First-principles data

Crystal & Symmetry & System & Theory & Volume [Å^3/atom] & measured \\
\hline
ordered Cd$_{0.2}$Zn$_{0.8}$S & I-4, #82 & - & DFT (r2SCAN) & 20.6 & - \\
Ga$_{2}$TeS$_{2}$ & I4$_{1}$md, #109 & - & DFT (r2SCAN) & 26.1 & - \\
ordered Sr$_{0.25}$Ca$_{0.75}$TiO$_{3}$ & Pm, #6 & - & DFT (r2SCAN) & 11.4 & - \\
CaAgSeF & P4/nmm & - & r2SCAN+rVV10 & 18.1 & - \\
Ti$_{3}$Sn$_{2}$O$_{10}$ & Cmm2, #35 & - & DFT (r2SCAN) & 11.1 & - \\
La$_{4}$C & Pm-3m, #221 & ISPIN = 1 & DFT (r2SCAN) & 30.8 & - \\
ScPd$_{3}$Zn$_{2}$ & Cmmm, #65 & - & DFT (r2SCAN) & 15.0 & - \\
Cu$_{2}$CdGeSe$_{3}$S & Cm, #8 & - & DFT (r2SCAN) & 22.2 & - \\
tetragonal Li2SiSrTe4 & #121 & - & HSE06+D3 & 27.7 & - \\
BaPt$_{2}$Ga$_{3}$ & Cmcm, #63 & - & DFT (r2SCAN) & 20.0 & - \\
NdCuAl & P-62m, #189 & - & DFT (r2SCAN) & 20.4 & - \\
Zr$_{4}$PtGa & I422, #97 & - & DFT (r2SCAN) & 20.3 & - \\
LuAg16Ga7Al8S32 & I-4 & - & r2SCANh & 21.6 & - \\
TaFePt$_{2}$ & I4/mmm, #139 & - & DFT (r2SCAN) & 14.9 & - \\
Ag$_{2}$ZnSiO$_{4}$ & Pc, #7 & - & hybrid DFT (HSE06) & 13.2 & volume 12.98 Å³/atom (diffraction) \\
Tl$_{2}$SnAs$_{2}$O$_{6}$ & P-3m1, #164 & - & r2SCAN+rVV10 & 16.6 & - \\